DFT-r2SCAN gives brannerite-type thorium titanate (remark: without LO-TO splitting) a top zone-centre optical mode of 763 cm⁻¹. In the lab, ThTi2O6 (C2/m) shows a highest zone-centre phonon of 765 cm⁻¹ (brannerite (monoclinic), ceramic, Raman spectroscopy).
DFT-PBEsol predicts that LaHg2 (space group P6/mmm) (on the lattice of LaGa2) (remark: doubtful; without LO-TO splitting) has a top zone-centre optical mode of 252 cm⁻¹.
DFT-PBE gives aluminium orthoborate (AlBO₃) (space group R-3c) (using the GaBO₃ cell parameters) (remark: without LO-TO splitting) a top zone-centre optical mode of 1149 cm⁻¹.
SevenNet-0+D3(BJ) (machine-learned potential) predicts that MoSeTe (space group R3m) (remark: without LO-TO splitting) has a top zone-centre optical mode of 284 cm⁻¹.
DFT (LDA) predicts that TiSnS4 (space group P-3m1) (+0.8% biaxial strain in the (0001) plane) (remark: without LO-TO splitting) has a top zone-centre optical mode of 368 cm⁻¹.
DFT-PBEsol gives AlGa₂P₃ (space group P3m1) (ε_biax = +2.4% in the (0001) plane, all other strains zero) (remark: without LO-TO splitting) a top zone-centre optical mode of 444 cm⁻¹.
SevenNet-l3i5 (machine-learned potential) predicts that Ga₄Ag (space group P-6m2) (remark: without LO-TO splitting) has a top zone-centre optical mode of 140 cm⁻¹.
MACE-MPA-0 (machine-learned potential) predicts that Sn₂PbSrO₆ (space group Amm2) (remark: without LO-TO splitting) has a top zone-centre optical mode of 697 cm⁻¹.
DFT-r2SCAN predicts that anhydrite (anhydrous calcium sulfate) (remark: without LO-TO splitting) has a top zone-centre optical mode of 1152 cm⁻¹. Experimentally, it has a highest zone-centre phonon of 1160 cm⁻¹ (Raman).
PET-MAD-S 1.6 (machine-learned potential) predicts that Ni₂KSe₂ (space group I4/mmm) (ε_biax = +2% in the (001) plane, all other strains zero) (remark: without LO-TO splitting) has a top zone-centre optical mode of 212 cm⁻¹.
MACE-MPA-0 (machine-learned potential) gives potassium tetrafluoropalladate(II) (K₂PdF₄) (space group I4/mmm) (remark: without LO-TO splitting) a top zone-centre optical mode of 448 cm⁻¹.
CHGNet 0.3.0 (machine-learned potential) predicts that cobalt(II) tantalate (CoTa₂O₆) (space group C2/m) (remark: without LO-TO splitting) has a top zone-centre optical mode of 805 cm⁻¹.
PBE+D3(BJ) predicts that AuBr (space group P42/ncm) (+1% uniaxial strain along [100]) (remark: without LO-TO splitting) has a top zone-centre optical mode of 240 cm⁻¹.
DFT-r2SCAN predicts that wurtzite InP (space group P63mc) (+1.5% uniaxial strain along [0001]) (remark: without LO-TO splitting) has a top zone-centre optical mode of 325 cm⁻¹. Experimentally, unstrained InP (zinc blende, F-43m) has a highest zone-centre phonon of 305 cm⁻¹ (single crystal, 300 K, Raman scattering).
PET-OMat-S (machine-learned potential) predicts that wurtzite Si₀.₅Ge₀.₅ (under biaxial strain of +2.4% in the (10-10) plane) (remark: without LO-TO splitting) has a top zone-centre optical mode of 388 cm⁻¹. Experimentally, Si0.5Ge0.5 (diamond-type random alloy, Fd-3m) has a highest zone-centre phonon of 490 cm⁻¹ (film, 300 K, Raman scattering).
DFT-PBE predicts that kotulskite (PdTe) (space group P63/mmc) (remark: without LO-TO splitting) has a top zone-centre optical mode of 167 cm⁻¹.